Computed values

According to WC, Sr2AgSb (space group Fm-3m, cubic) has a minimum optical phonon frequency ω_min at the Γ point (imaginary modes negative) of 58.80 1/cm.

At the r²SCAN level, V3B4 (space group Immm, orthorhombic) (under an applied pressure of 6 GPa) shows a longest B bond length in the first coordination shell of 1.746 Å and a dilatation ΔV/V of -1.973 %.

At the r2SCAN-L level, B2PAs (space group R3m, rhombohedral) (biaxial ε_∥ = -1.2%, (10-10) plane) shows an electron effective mass m* of 0.31 m0.

According to LDA, Fe2Co2Sn (space group R-3m, rhombohedral) has a minimum optical phonon frequency ω_min at the Γ point (imaginary modes negative) of 174.9 1/cm.

According to r2SCANh+SOC, ZnS (space group P3m1, trigonal) has a calculated E_g (direct) of 3.391 eV. In the lab, ZnS (zincblende, F-43m) shows a band gap of 3.7 eV (300 K).

According to r2SCAN+SOC, Sc2Y2GaP5 (space group R-3m, rhombohedral) has a calculated bandgap of 0.00 eV.

According to r²SCAN, AuCu3-type UIn3 has a net spin moment of 0.00 μB/atom.

At the SCAN level, RuAgF6 (space group R-3, rhombohedral) (under uniaxial strain of -2.4% in the [0001] direction) (remark: doubtful: the run may have ended in a false, metastable or unconverged electronic or spin state) shows a net spin moment of 0.06 μB/atom.

At the SG4 level, orthorhombic SrCuO2 (under an applied pressure of 20 GPa) shows a DOS within ~0.2 eV of E_F of 0.164 states/eV per atom.

According to PET-MAD-S 1.6 (machine-learned potential), ordered AlSe0.5S0.5 (space group P2/m, monoclinic) has an incompressibility of 36 GPa.

At the PBEsol level, Zr3TaNb8 (space group R3m, rhombohedral) (ε_biax = +1% in the (10-10) plane, all other strains zero) shows a calculated bandgap of 0.00 eV.

At the LDA level, BaAg2AlSe4 (space group I-42m) shows a DOS within ~0.2 eV of E_F of 0.386 states/eV per atom.

At the HSE06 level, Sc4P2SbAsO16 (space group Immm, orthorhombic) (under uniaxial strain of +2.4% in the [010] direction) shows an onset energy of strong light absorption (abs. coeff. 10/μm) of 6.113 eV, a R(589 nm) of 10.72 %, an index of refraction n for 589 nm light of 1.974, an optical extinction coefficient at a wavelength of 589 nm of 0.000, an index of refraction n for 193 nm light of 2.594 and an optical extinction coefficient at a wavelength of 193 nm of 0.294.

At the rev-vdW-DF2 level, GeAs2 (space group Pbam) shows a length of lattice vector a of 10.23 Å, a length of lattice vector b of 14.77 Å, a unit-cell parameter c of 3.791 Å, a theoretical density of 5.157 g/cc and a mean NN distance of 2.485 Å. As measured, GeAs2 (Pbam) has a = 10.16, b = 14.76, c = 3.728 Å (on the paper's own axes).

According to PBEsol, KTlGe2H6 (space group Pm, monoclinic) has a minimum optical phonon frequency ω_min at the Γ point (imaginary modes negative) of 43.98 1/cm, an average high-frequency dielectric constant of 5.965 and a directionally averaged long-wavelength refractive index of 2.442.

According to TASK, Sr3AsClBr2 (space group P4/mmm, tetragonal) (biaxial ε_∥ = -1%, (001) plane) has a calculated bandgap of 2.78 eV.

According to r2SCAN+rVV10, C4H12F4O2Se2Pb2 (space group P-1) (at 4.5 GPa) has a length of lattice vector a of 5.452 Å, a length of lattice vector b of 7.060 Å, a unit-cell parameter c of 7.382 Å, a theoretical density of 4.861 g/cc, a mean NN distance of 1.422 Å and an average Se-site bond length (first coordination sphere) of 1.707 Å.

According to PBEsol+U, Mn3B7O13Br (space group F-43c) (spins parallel) has a maximum site-projected spin moment of 4.164 Bohr magnetons.

According to LDA, Sr3Ag2Zn2P4 (space group P-3m1, trigonal) (biaxial ε_∥ = +2.4%, (10-10) plane) has a DOS within ~0.4 eV of E_F of 0.102 states/eV per atom.

At the PET-OMat-S (machine-learned potential) level, Cs2TeCl4I2 (space group I4/m, tetragonal) shows an enthalpy of formation of -1.33 eV/atom.

At the LDA level, Sc5Pt4Ga (space group P4/mmm) (remark: doubtful) shows a DOS within ~0.2 eV of E_F of 0.610 states/eV per atom.

At the r2SCAN+rVV10 level, Tl2MnSiS4 (space group I-42m, tetragonal) shows an enthalpy of formation of -0.84 eV/atom.

According to LDA, BaAsTe2F (space group C2/m) (remark: doubtful: it includes the strain energy of another functional's geometry) has an enthalpy of formation of -1.49 eV/atom.

At the PBEsol+DMFT level, A15 V3Au (under uniaxial strain of -1% in the [001] direction) shows a largest lasting magnetic moment of any d shell in the paramagnetic regime of 0.538 Bohr magnetons, a largest instantaneous d-shell magnetic moment of 1.992 Bohr magnetons and a mass enhancement factor of 1.518.